formula & symmetry & system & method & remark & result & experiment \\
\hline
Cd2HgMgS4 & Pmm2 & - & GW (G₀W₀@PBEsol) & - & calculated band gap 1.8 eV & - \\
Ti$_{2}$CCl$_{2}$ MXene & - & - & HSE06+D3(BJ) & - & calculated band gap 0.0 eV & - \\
La$_{3}$Zn$_{3}$Si$_{2}$Ge & #155 & - & r2SCAN & - & density 5.997 g/cm³; mean distance to the nearest neighbour 2.711 Å; lattice constant a 7.325 Å; lattice constant c 13.26 Å; mean distance from Si to its 3 nearest neighbours 2.423 Å; mean distance from Ge to its 3 nearest neighbours 2.479 Å & - \\
Ga$_{3}$P$_{2}$N & #156 & - & PBEsol & - & lowest optical phonon at the zone centre (negative if imaginary) 70.11 cm⁻¹ & - \\
ordered Sn$_{0.75}$Ge$_{0.25}$O & #1 & - & HSE06 & - & calculated band gap 2.3 eV & - \\
potassium nitride KN$_{3}$ & #166 & - & r2SCAN & - & volume 20 Å³/atom & KN3 (I4/mcm): volume 16.62 Å³/atom (diffraction) \\
Mg-Zr-Zn-Sn compound MgZrZnSn & #47 & - & HSEsol & - & calculated band gap 0.0 eV & - \\
cesium lithium fluoride CsLi$_{2}$F$_{3}$ & #139 & - & HSE06 & - & calculated smallest direct gap 9.449 eV & - \\
Hf2CuPd & Fm-3m & - & HSE06 & - & bulk modulus 143 GPa & - \\
C15 NbCr2 & Fd-3m & +0.8% uniaxial strain along [001] & MS-B86bl & - & density of states within about 0.2 eV of the Fermi level 1.067 states/eV per atom; energy relative to the unstrained cell 0.224 meV/atom; uniaxial stress, positive in tension 0.772 GPa & - \\
PbSi3Ge4 & R3m & -1.5% biaxial strain in the (0001) plane & PBEsol & - & volume 23 Å³/atom & - \\
manganese iron boride MnFeB$_{2}$ & #38 & +4.5% (001) biaxial strain & MACE-MPA-0 (machine-learned potential) & - & lowest optical phonon at the zone centre (negative if imaginary) 161.0 cm⁻¹ & - \\
Ni-Ga-Sn compound Ni$_{2}$Ga$_{2}$Sn & #164 & - & r²SCAN+SOC & - & volume 15 Å³/atom & - \\
hexagonal InFeO$_{3}$ & #194 & under 3 GPa pressure & PBEsol & not the ground state; doubtful & volume 11 Å³/atom & InFeO3 (P63/mmc) at ambient pressure: volume 11.67 Å³/atom (296 K, diffraction) \\
FeIr7 & Fm-3m & - & PBEsol & not the ground state; without LO-TO splitting & top optical phonon 215 cm-1 & - \\
cadmium zinc telluride CdZn$_{2}$Te$_{3}$ & #9 & -1.5% (001) biaxial strain & r2SCAN & - & lowest optical phonon at the zone centre (negative if imaginary) 36.30 cm⁻¹; mean electronic relative permittivity 7.762; long-wavelength refractive index (mean over directions) 2.786 & - \\